Calculated properties

Crystal	Symmetry	Case	Method	Remark	Result	experiment
RbK2P	Fm-3m	As incorporated on the P sublattice (AsP), 1 in every 8 substituted	HSE06	-	computed maximum gap around the Fermi energy 1.594 eV; computed E_LUMO − E_HOMO 1.594 eV	-
CaMgCu	P21/c	-	mBEEF	-	density of states within about 0.4 eV of the Fermi energy 0.533 states/eV per atom	-
Sc3Ru2Ni	P4/mmm	-	WC	-	density of states within about 0.4 eV of the Fermi energy 0.576 states/eV per atom	-
Be6NiZn	R-3m	-	HSE06	-	density of states within about 0.4 eV of the Fermi energy 0.158 states/eV per atom	-
InGaNSb	Pmn21	-	MACE-MPA-0 (machine-learned potential)	without LO-TO splitting	highest phonon wavenumber at q = 0 (without LO–TO splitting) 437 cm⁻¹	-
La5YIn6	Immm	-	PET-OMat-S (machine-learned potential)	-	polycrystalline shear modulus in the Voigt-Reuss-Hill approximation 13.06 GPa; aggregate Young's modulus Y (VRH) 35.92 GPa; polycrystalline Poisson's ratio ν (Hill average) 0.376; polycrystalline P-wave velocity 3.118 km/s; transverse elastic wave velocity in the polycrystal 1.392 km/s; Debye temperature derived from elastic moduli 150.1 K	-
Ba3In2O6	I4/mmm	Cs incorporated on the Ba sublattice (CsBa) (22-fold site), 1 in every 9 substituted	r2SCAN	doubtful	total spin magnetic moment of the cell 0.133 μ_B; highest spin moment of any atom 0.212 μ_B	-
YScAgCu	P4mm	-	LDA	-	density of states within about 0.4 eV of the Fermi energy 0.868 states/eV per atom	-
TaWO4	Cm	sheet, 2 layers	r2SCAN+D3(BJ)	-	average nearest-neighbor distance 2.036 Å; separation of the outermost nuclei along the surface normal 7.338 Å; average interlayer spacing 4.953 Å	-
Co2AlSi2	P-3m1	Cd substituting for Al, 1 in 9	optB88-vdW	-	density of states within about 0.4 eV of the Fermi energy 0.374 states/eV per atom	-
orthorhombic mercuric oxide	-	-	r2SCAN+D3(BJ)	-	a-axis lattice constant 6.686 Å; cell parameter along the b axis 5.494 Å; c lattice constant 3.534 Å; density ρ 11.08 g/cm³; average nearest-neighbor distance 2.057 Å; average distance from Hg to its 2 nearest neighbors 2.060 Å	a = 6.612, b = 5.52, c = 3.521 Å (on the paper's own axes), density = 11.14 g/cm³ (298 K)
Sn2Ge6Se7Te	Pm	neutral native Te interstitial (Te_i), 32-atom supercell	r2SCAN+rVV10	-	largest displacement of a host atom 1.255 Å	-
LaZrSbO6	P312	-	EV93	-	mean clamped-ion dielectric constant 3.985; orientationally averaged refractive index in the long-wavelength limit 1.996; linear birefringence (e-ray index minus o-ray index) -0.134	-
plutonium disilicide	P6/mmm	neutral vacancy on the Pu sublattice (VPu), 36-atom supercell	LDA	not the ground state	density of states within about 0.4 eV of the Fermi energy 1.832 states/eV per atom; spin polarization near the Fermi level 68.17 %; total spin magnetic moment of the cell 57.87 μ_B; highest spin moment of any atom 4.700 μ_B	-
α-Cs3Sb2Cl9	P-3m1	Hg substituting for Sb, 1 in 4	HSE06	doubtful: the k-mesh, or the interpolation on it, may be too coarse	computed E_LUMO − E_HOMO 0.170 eV; total spin magnetic moment of the cell 1 μ_B; highest spin moment of any atom 0.183 μ_B	-
Hf3MoC4	P-1	N substituting for C (next to 5 Hf and 1 Mo), 1 in 16	r2SCAN+SOC	doubtful: it includes the strain energy of another functional's geometry	ΔE_sub -1.78 eV	-
Hg2Zn2SeTe3	P3m1	neutral vacancy on the Zn sublattice (VZn) (site 2 of 2), supercell size: 32 atoms, reference: pure elements	PBEsol	-	formation energy E_f 2.02 eV	-
red lead	Pbam	Ga incorporated on the Pb sublattice (GaPb) (site 2 of 2), 1 in every 12 substituted	MACE-MPA-0 (machine-learned potential)	-	ΔE_sub -0.94 eV	-
Gd2B3C2	Cmmm	-	HSE06	-	computed bandgap energy 0.00 eV	-
MgGeF4	P1	-	rVV10	doubtful	electron effective mass 1.79 mₑ	-
Ca3PdIn3Ge2	P31m	neutral vacancy on the In sublattice (VIn), 27-atom supercell	LDA	-	density of states within about 0.4 eV of the Fermi energy 0.430 states/eV per atom	-
BeCdSn4Zn2Te8	P-1	-	PET-OMAD-S (machine-learned potential)	-	cell volume per atom 26.5 A^3/atom	-
3R beta-CuCNS	R3m	Mo incorporated on the Cu sublattice (MoCu), 1 in every 8 substituted	r2SCAN+rVV10	-	ΔE_sub 3.35 eV	-
Pt5Cu4	I4/mmm	(110) surface, 11.4 Å film	r2SCAN+D3(BJ)-ATM	-	electron work function 5.42 eV	-
chalcopyrite zinc silicon arsenide	-	B incorporated on the Si sublattice (BSi), 1 in every 8 substituted	r2SCAN	-	a-axis lattice constant 5.555 Å; c lattice constant 10.86 Å; doped-site bond distance d_avg, averaged over the 4 nearest neighbours 2.133 Å; relative variation of the volume per atom -2.529 %	-
copper thiophosphate	P-43m	neutral native S interstitial (S_i), supercell size: 32 atoms, reference: pure elements	r2SCAN	-	formation energy E_f 2.21 eV	-
HfZr5N5 (100)	C2/m	film thickness 9.6 Å	HSE06	doubtful: it includes the strain energy of another functional's geometry	specific surface energy 2.96 J/m2	-
Sc4IrCo2	R-3m	-	r2SCAN	-	enthalpy of formation -0.42 eV/atom	-
SrCaCr2O8 (100)	I-4m2	film thickness 11.1 Å	PBEsol+U	-	ionisation energy 7.10 eV	-
strontium orthovanadate	R-3m	Na incorporated on the vanadium sublattice (Na_V), 1 in every 4 substituted	DD-r2SCANH	doubtful: the cell's symmetry or starting geometry may have kept it from a lower structure	computed maximum gap around the Fermi energy 1.903 eV; computed E_LUMO − E_HOMO 0.000 eV	undoped Sr3V2O8 (R-3m): band gap = 3.45 eV (powder, 295 K, UV-visible diffuse reflectance)
AgFeS2O8	C2/m	Mn substituting for Fe, 1 in 4	HSE06	not the ground state; doubtful: it includes the strain energy of another functional's geometry	ΔE_sub -0.06 eV	-
Ta4CrFe3	P4/mmm	-	r2SCAN	-	density of states within about 0.4 eV of the Fermi energy 0.707 states/eV per atom; spin polarization near the Fermi level 22.57 %; highest spin moment of any atom 1.732 μ_B	-